Simulation summary

Task: estimate the PET-OMat-S+D3(BJ) (machine-learned potential) result for CuAu-ordered In₀.₅Ga₀.₅P (space group P4̄m2, tetragonal).
Answer: atomic volume 22.8 Å^3/atom

Task: estimate the DFT-PBEsol result for Al₂Cu (space group P3̄m1, trigonal).
Answer: atomic volume 14.3 Å^3/atom
In experiments on Al2Cu (I4/mcm), the volume is 14.96 Å³/atom (diffraction).

Q: What does DFT-PBEsol give for magnesium cyanamide (MgCN₂) (space group R3̄m, rhombohedral)?
A: The atomic volume is 10.9 Å^3/atom.

Q: What does PET-MAD-S 1.6 (machine-learned potential) give for TiNbC (space group R3m)?
A: The atomic volume is 13.7 Å^3/atom.

Task: estimate the DFT-PBEsol result for OsTe2 (space group Pa-3).
Answer: atomic volume 21.8 Å^3/atom
Experimentally, it has a volume of 21.81 Å³/atom (diffraction).

Task: estimate the DFT-PBEsol result for hexagonal zinc(II) sulfide (biaxially strained by -3% in the (112̄0) plane).
Answer: atomic volume 18.6 Å^3/atom
Measurements on unstrained ZnS (P63mc) find a volume of 19.81 Å³/atom (diffraction).

Task: estimate the DFT (LDA) result for zinc telluride (ZnTe) (space group F4̄3m, cubic) (pressure: 1 GPa).
Answer: atomic volume 26.2 Å^3/atom
Measurements on ZnTe (F-43m) at ambient pressure find a volume of 28.22 Å³/atom (diffraction).

Task: estimate the MACE-MPA-0 (machine-learned potential) result for RuMoCSi (space group P3m1).
Answer: atomic volume 11.9 Å^3/atom

Task: estimate the PET-OMAD-S (machine-learned potential) result for ilmenite CdTiO3 (space group R-3).
Answer: atomic volume 11.7 Å^3/atom
Experimentally, CdTiO3 (R-3) has a volume of 11.85 Å³/atom (diffraction).

Q: What does PET-MAD-S 1.6 (machine-learned potential) give for Hf3WAl2C2 (space group P3m1)?
A: The atomic volume is 15.4 Å^3/atom.

Task: estimate the DFT-PBE result for hexagonal titanium diboride.
Answer: atomic volume 8.6 Å^3/atom
In experiments on it, the volume is 8.55 Å³/atom (diffraction).

Task: estimate the DFT-PBE result for AgCuAl (space group F4̄3m, cubic).
Answer: atomic volume 17.4 Å^3/atom

Task: estimate the DFT-PBEsol result for Hf2Al (space group I4/mcm).
Answer: atomic volume 19.8 Å^3/atom

Task: estimate the DFT-PBEsol result for GaAl2PN4 (space group I-42m).
Answer: atomic volume 11.0 Å^3/atom

Task: estimate the DFT-PBE result for rock-salt titanium mononitride (space group Fm3̄m, cubic).
Answer: atomic volume 9.6 Å^3/atom
In the lab, TiN (Fm-3m) shows a volume of 9.49 Å³/atom (diffraction).

Q: What does PET-OMat-S (machine-learned potential) give for ZrRu₃ (space group Pm3̄m, cubic)?
A: The atomic volume is 15.5 Å^3/atom.

Task: estimate the DFT-r2SCAN result for LiPt2 (space group Fd-3m).
Answer: atomic volume 16.7 Å^3/atom
In experiments on it, the volume is 18.29 Å³/atom (diffraction).

Q: What does DFT-r2SCAN give for cubic zirconium mononitride (biaxially strained by +1.2% in the (001) plane)?
A: The atomic volume is 12.3 Å^3/atom.
Experimentally, unstrained ZrN (Fm-3m) has a volume of 11.99 Å³/atom (diffraction).

Task: estimate the Stillinger-Weber (force field) result for HgZn2SeTe2 (space group I-4m2).
Answer: atomic volume 28.0 Å^3/atom

Q: What does DFT-r2SCAN give for fluorite-type PtAl2 (space group Fm-3m) (+1.6% biaxial strain in the (110) plane)?
A: The atomic volume is 17.4 Å^3/atom.
In the lab, unstrained PtAl2 (Fm-3m) shows a volume of 17.20 Å³/atom (diffraction).

Q: What does DFT-PBE give for Cu3Au-type Ag₃Au?
A: The atomic volume is 18.0 Å^3/atom.

Task: estimate the PET-MAD-S 1.6+D3(BJ) (machine-learned potential) result for LiAsCl₆ (space group R3̄, rhombohedral).
Answer: atomic volume 21.7 Å^3/atom

Task: estimate the PET-OMAD-S (machine-learned potential) result for ordered Mg₀.₂₅Zn₀.₇₅O (space group Pm3̄m, cubic).
Answer: atomic volume 9.6 Å^3/atom

Task: estimate the DFT-PBEsol result for CaCuSb (space group P6₃/mmc, hexagonal).
Answer: atomic volume 22.5 Å^3/atom
Experiment gives it a volume of 23.29 Å³/atom (diffraction).

Task: estimate the GFN1-xTB (tight binding) result for w-indium(III) nitride.
Answer: atomic volume 17.4 Å^3/atom
Experimentally, it has a volume of 15.39 Å³/atom (diffraction).

Task: estimate the DFT-r2SCAN result for CoCuAl₂ (space group Fm3̄m, cubic).
Answer: atomic volume 12.0 Å^3/atom

Task: estimate the DFT-PBEsol result for Ga₂AlSb₃ (space group P3m1, trigonal).
Answer: atomic volume 28.8 Å^3/atom

Q: What does DFT-PBE give for B3 aluminum antimonide?
A: The atomic volume is 30.3 Å^3/atom.
When it is measured, the volume is 28.86 Å³/atom (diffraction).

Q: What does PET-OMAD-S (machine-learned potential) give for CsCl-type CsI (space group Pm-3m)?
A: The atomic volume is 45.6 Å^3/atom.
As measured, CsI (Pm-3m) has a volume of 47.62 Å³/atom (diffraction).

Task: estimate the DFT-PBEsol result for GaAl₂NAs₂ (space group I4̄m2, tetragonal).
Answer: atomic volume 17.6 Å^3/atom

Task: estimate the DFT-PBEsol result for δ-Al3Ni2 (space group P-3m1).
Answer: atomic volume 13.5 Å^3/atom

Q: What does DFT-r2SCAN give for α-tantalum hemicarbide (pressure: 3 GPa)?
A: The atomic volume is 13.7 Å^3/atom.
In experiments on Ta2C (P-3m1) at ambient pressure, the volume is 13.77 Å³/atom (293 K, diffraction).